Simulation summary

When AgCo7 [Fmm2] is calculated with MACE-MPA-0 (machine-learned potential), the isotropic shear modulus μ (Hill approximation) is 71.07 GPa, the Hill Young's modulus EH is 187.8 GPa, the Poisson's ratio νH in the Hill approximation is 0.321, the polycrystalline longitudinal sound velocity is 5.432 km/s, the speed of sound (shear waves, polycrystal) is 2.788 km/s and the θD^el is 408.2 K.

We ran DFT-PBEsol on AuNaI6 [P-1] (remark: without LO-TO splitting) and found that its maximum zone-center phonon frequency (no LO-TO splitting) is 182 cm⁻¹.

When BaCrSe3 [Pm-3m] is calculated with DFT-r2SCAN (remark: not the ground state), the calculated band-gap energy is 0.00 eV.

We ran GFN1-xTB (tight binding) on GeBi2Te4 [R-3m] (biaxial ε∥ = -1%, (10-10) plane) and found that its volume per atom is 28.0 Å3/atom. When unstrained GeBi2Te4 (R-3m) is measured, the volume is 29.61 Å³/atom (diffraction).

When Si5C2Ge3 [R3m] is calculated with MACE-MPA-0 (machine-learned potential), the bulk modulus B0 is 79 GPa.

We ran MACE-MPA-0 (machine-learned potential) on zinc(II) selenide [P4_2/mnm] (biaxial ε∥ = +0.75%, (100) plane) and found that its volume per atom is 25.0 Å3/atom. When unstrained ZnSe (F-43m) is measured, the volume is 22.76 Å³/atom (diffraction).

We ran r2SCAN+D3(BJ) on La2Na2AsCl5 [I4/mmm] and found that its length of lattice vector a is 5.912 Å, its c lattice constant is 17.94 Å, its mass per unit volume is 3.051 g/cm3 and its mean distance to the closest neighbouring atom is 2.833 Å.

We ran DFT-r2SCAN on Pt2Ni2CoRu3 [I4mm] and found that its mass per unit volume is 13.89 g/cm3, its mean distance to the closest neighbouring atom is 2.577 Å, its length of lattice vector a is 3.763 Å, its c lattice constant is 14.69 Å and its average nearest-neighbor distance at the 12-coordinate Co site is 2.595 Å.

We ran DFT-r2SCAN on potassium cobalt trifluoride [P4/mmm] (+0.75% [001] uniaxial strain) and found that its average DOS within approximately ±0.4 eV of the Fermi level is 0.694 states/eV per atom, its largest on-site spin moment is 2.732 μB, its strain energy is 0.097 meV per atom and its uniaxial stress σ (positive in tension) is 1.079 GPa. In the lab, unstrained KCoF3 (P4/mmm) shows an ordered moment of 3.33 μB (powder, for Co, neutron diffraction).

We ran DFT-PBEsol on Ga3AlAg4Te8 [P1] and found that its ΔEf is -0.20 eV/atom.

When AuSi2 [I4/mmm] is calculated with TM, the average DOS within approximately ±0.2 eV of the Fermi level is 0.479 states/eV per atom and the Fermi-surface average of vF is 9.305 10⁵ m/s.

When InAlCl6 [C2/c] is calculated with HSE06+D3(BJ), the calculated band-gap energy is 5.13 eV.

When CoAs2O6 [P-31m] is calculated with DFT-r2SCAN, the volume per atom is 9.9 Å3/atom.

When C6H8N2O2 [P21/c] is calculated with rVV10, the lowest optical phonon frequency at Γ (imaginary shown as negative) is 48.20 cm⁻¹.

We ran SCAN+rVV10 on BiCa4Se2Cl [I4/mmm] and found that its volume per atom is 27.7 Å3/atom.

When T′-lanthanum cuprate is calculated with r2SCAN-L, the volume per atom is 14.4 Å3/atom. Experiment gives La2CuO4 (Cmce) a volume of 13.63 Å³/atom (diffraction).